Compound; Symmetry; Case; Theory; Remark; Result; experiment
orthorhombic ZrTaV6; Amm2, #38; -; DFT (r2SCAN); -; N(E) within ~0.2 eV of E_F 1.495 states/eV per atom; -
rhombohedral CuNbO3; R-3, #148; -; DFT (r2SCAN); -; median of the optical transition energies 2.647 eV; -
K2CrSe2; Ibam; -; DFT (r2SCAN); not the ground state; "N(E) within ~0.2 eV of E_F 0.374 states/eV per atom; degree of spin polarisation around E_F 100 %; maximum local spin moment 3.655 μB"; -
tetragonal MgSc2Ir; P4/mmm, #123; (110) biaxial strain, ε_∥ = +1%, ε_⊥ = 0; HSE12s; -; computed band-gap energy 0.00 eV; -
monoclinic CoPtIr2Ge2Si6; Pm, #6; -3% equibiaxial strain in (001); MS-PBEl; -; N(E) within ~0.4 eV of E_F 0.282 states/eV per atom; -
tetragonal BaCuZnGe2; I-4m2, #119; -; DFT-PBEsol; -; "second-order elastic constant C33 101.7 GPa; second-order elastic constant C44 48.66 GPa; Poisson's ratio (Hill) 0.250; polycrystalline P-wave velocity 4.255 km s⁻¹; v_t (polycrystal) 2.455 km s⁻¹; elastic Debye temperature θ_D 298.9 K"; -
SnGe4Se5; Immm; +1% uniaxial strain along [001]; DFT (r2SCAN); -; maximum first-shell bond length around selenium 2.973 Å; -
C5H8O3S2; P21/c; at 2 GPa; HSE06+D3; -; volume per atom 9.6 A^3/atom; C5H8O3S2 (P21/c) at ambient pressure: volume 11.37 Å³/atom (150 K, diffraction)
orthorhombic BaCoBi2; Cmcm, #63; ISPIN = 1; DFT-PBEsol; -; "N(E) within ~0.4 eV of E_F 0.773 states/eV per atom; total energy with respect to the ferromagnetically initialised solution 4.05 meV per Co atom"; -
Sc4S3Te3; Cm; -; PET-OMat-S+D3(BJ) (machine-learned potential); -; formation enthalpy -1.54 eV/atom; -
cubic SrCaY4O8; F-43m, #216; -; DFT-PBEsol; -; bulk modulus 119 GPa; -
tetragonal Co2AgCu2; I4mm, #107; -; DFT (r2SCAN); -; magnetic moment per atom 0.72 μB per atom; -
monoclinic Hf7Mn2; C2/m, #12; -; DFT-PBEsol; -; volume per atom 18.7 A^3/atom; -
tetragonal ordered Al0.8Ga0.2Sb; I-4, #82; -; PET-MAD-S 1.6 (machine-learned potential); -; volume per atom 29.4 A^3/atom; -
orthorhombic CO2; Pbcn, #60; -; r2SCAN+D3(BJ); doubtful: two programs disagree under rVV10; volume per atom 14.3 A^3/atom; CO2 (Pa-3): volume 14.82 Å³/atom (150 K, diffraction)
monoclinic Eu2Pt6Si; C2/m, #12; -; PET-OMat-S (machine-learned potential); -; bulk modulus 140 GPa; -